DFT-r2SCAN gives Ti5WC6 in C2/m a computed band gap of 0.0 eV.

DFT-r2SCAN predicts that the triclinic Ag2C3Se3(110) surface in No. 2 has a work function of 5.0 eV.

r2SCAN, harmonic predicts that tetragonal GeS2 in No. 122 has a lowest optical phonon at Γ (negative if imaginary) by r2SCAN of 102 cm⁻¹, a highest phonon at Γ without the LO shift by r2SCAN of 404 cm⁻¹, a lowest phonon among the waves that double the cell (negative if imaginary) by r2SCAN of 45 cm⁻¹, a most imaginary phonon (negative, or 0 if there is none) by r2SCAN of 0 cm⁻¹, a top of the phonon spectrum by r2SCAN of 420 cm⁻¹ and a mean phonon frequency by r2SCAN of 235 cm⁻¹.

G₀W₀@r2SCAN (with r2SCAN's spin-orbit coupling added) gives rhombohedral calcium zirconium oxide CaZrO3 in No. 161 a computed least direct gap by G0W0 with spin-orbit coupling of 6.79 eV and a computed excess of the least direct gap over the band gap by G0W0 with spin-orbit coupling of 0.10 eV.

DFT-r2SCAN gives TmAlO3 in Pnma a bulk modulus of 221 GPa.

DFT-r2SCAN gives the C14 Laves phase UNi2(11-20) surface a surface energy of 2.0 J/m2.

DFT-r2SCAN predicts that the monoclinic magnesium cadmium telluride MgCd2Te3(13-3) surface in No. 9 has a surface energy of 0.3 J/m2.

DFT-r2SCAN predicts that MgCoGe2 in Cmcm has a bulk modulus of 105 GPa.

DFT-r2SCAN gives HfTa2N in P4/nmm an elongation of the equilibrium shape of 1, a flatness of the equilibrium shape of 1.07, a share of the equilibrium shape on its main form of face of 26 %, a mean surface energy of the equilibrium shape of 2.333 J/m², a formation energy of a 5 nm particle of -0.624 eV per atom and a sphericity of the equilibrium shape of 0.92.

DFT-r2SCAN predicts that monoclinic Ba2Zn(PO4)2 in No. 14 has a volume of 15 Å³/atom.

DFT-r2SCAN predicts that a dilute Cu dopant in orthorhombic hafnium zirconium nitride HfZr2N in No. 36 has a heat of solution of Cu of 1.62 eV, a heat of solution of Cu at saturation of 2.19 eV, a change of volume by one atom of Cu of 11.2 Å³ and an excess of the heat at saturation over that from the element of 0.57 eV.

DFT-r2SCAN predicts that orthorhombic silver magnesium indium selenide AgMg2InSe4 in No. 31 has a bulk modulus of 49 GPa.

DFT-r2SCAN predicts that tetragonal barium lead phosphide BaPbP in No. 129 has a shear modulus of 18 GPa and a Young's modulus of 47 GPa.

r2SCAN+rVV10 gives Ti3V2Ge3 in P63/mcm an energy of formation of -0.7 eV/atom.

DFT-r2SCAN gives Nb12InSn3 in Pmmm (species: O2) an energy given off on taking up O2 of 8.76 eV per molecule and a mass that the first step takes up as O2 of 2.6 %.

r2SCAN+rVV10 gives Cd32Be7AuTe40 in I-4 a density of 5.83 g/cm³, an energy above competing phases of 23 meV/atom, a cohesive energy of 2.64 eV/atom and a states at Fermi level of 0.12 per eV per atom.

DFT-r2SCAN gives tetragonal barium copper germanide BaCu9Ge4 in No. 140 a volume of 15 Å³/atom. Measurements on it find a volume of 14.91 Å³/atom (diffraction).

r2SCAN+rVV10 gives hexagonal Nd5GaBi3 intermetallic in No. 193 (remark: 4f moments left out) a net moment of 0.0 μB/atom.

r2SCAN+DMFT at 600 K with a fixed double counting gives D019 Fe3Sn in No. 194 (double counting: fixed, kelvin: 600) a magnetic ions' share of the states at the poorer edge of the gap by DMFT, taken as 0 if there is no gap or a wide band sets it of 0.00 %.

HSE06+D3 gives orthorhombic copper mercury indium sulfide Cu2HgIn2S5 in No. 20 a computed least direct gap of 1.13 eV, a computed band gap with spin-orbit coupling of 1.12 eV, a density of 5.56 g/cm³ and an energy above competing phases of 5 meV/atom.

DFT-r2SCAN gives interstitial He in L12 HfAl3 in Pm-3m a change of the cell's net moment with one He atom added of 0.00 μB.

r2SCAN+rVV10 gives the (12-32) surface of Ra4CoO6 in R-3c (no spin) a surface energy of 0.8 J/m2.

DFT-r2SCAN gives triclinic hafnium niobium oxide Hf15NbO32 in No. 1 a bulk modulus of 213 GPa.

DFT-r2SCAN predicts that cubic bismuth indium oxide Bi3In5O12 in No. 230 has a density of 7.97 g/cm³, an energy above competing phases of 118 meV/atom and a cohesive energy of 4.17 eV/atom.

vdW-DF3-opt2 gives trigonal Rb2SnAs2Se6 in No. 147 a volume of 30 Å³/atom.

DFT-r2SCAN gives the orthorhombic NaCdAsO4(010) surface in No. 62 an adsorption energy of H2O on a metal or metalloid ion of -1.33 eV, an adsorption energy of NH3 on a metal or metalloid ion of -0.90 eV and an adsorption energy of H2O on a metal or metalloid ion less that of NH3 of -0.43 eV.

DFT-r2SCAN predicts that the antiperovskite Ni3CdC(110) surface (without spin polarization) has a work function of 4.6 eV.

the study of doping limits (r2SCAN, against HSE06's band edges) gives trigonal lithium zinc molybdenum oxide Li2Zn2Mo2O9 in No. 165 a n-type doping limit below the conduction-band bottom of 0.67 eV.

an optimally tuned hybrid with spin-orbit coupling predicts that triclinic bismuth tantalum oxide Bi7Ta3O18 in No. 1 has a computed band gap of 3.5 eV.

r2SCAN+rVV10 gives Ba5(AsO4)3F apatite a shear modulus of 29 GPa and a Young's modulus of 76 GPa.

DFT-r2SCAN gives triclinic Co2Ni13 intermetallic in No. 2 a density of 9.26 g/cm³, an energy above competing phases of 8 meV/atom, a cohesive energy of 4.66 eV/atom and a states at Fermi level of 1.03 per eV per atom.

DFT-r2SCAN gives Sc4GeSe3 in P2/c a bulk modulus of 83 GPa.